DFT results

When Pb2VTcO6 in P4/mbm is calculated with r²SCAN+U, the density is 8.97 g/cm³ and the energy above competing phases is 42 meV/atom.
When GdLuCu2Ge2 in Pmn21 is calculated with r2SCAN meta-GGA, the volume is 18.6 Å³ per atom.
When titanium rhenium boride (TiRe3B2) in No. 42 is calculated with r2SCAN meta-GGA, the density is 15.06 g/cm³, the energy above competing phases is 85 meV/atom, the cohesive energy is 7.09 eV/atom and the states at Fermi level is 0.62 per eV per atom.
We ran r2SCAN meta-GGA on L11 CoPt in R-3m and found that its volume is 13.4 Å³ per atom. In the lab, CoPt (P4/mmm) shows a volume of 13.34 Å³/atom (diffraction).
When La3SbTe3 in R3c is calculated with r2SCAN meta-GGA, the electronic permittivity by r2SCAN is 13.07.
When chromium molybdenum oxide (CrMo2O6) in No. 136 is calculated with DFT (PBE), the magnetic moment is 0.00 μB per atom.
We ran DFT (PBEsol) on chalcopyrite CuBS2 and found that its formation energy is -0.42 eV per atom.
When Co3RhN in Pm-3m is calculated with r2SCAN meta-GGA, the density is 9.16 g/cm³, the cohesive energy is 4.82 eV/atom and the states at Fermi level is 0.952 per eV per atom.
We ran DFT (PBE) on cobalt tungsten nitride (CoWN2) in No. 194 and found that its largest atomic moment is 1.98 μB, its magnetisation is 0.00 T, its size of the spin polarisation at Fermi level is 0.0 % and its lead of parallel spins over the best other order is -115 meV per magnetic atom.
When half-Heusler PtMgSb is calculated with r2SCAN meta-GGA, the shear modulus is 38 GPa and the Young's modulus is 102 GPa.
We ran r²SCAN+D4 on C2ONSF in Pnma and found that its magnetic moment is 0.00 μB per atom.
When Ru2SrGeB in No. 22 is calculated with DFT (PBE), the magnetic moment is 0.00 μB per atom.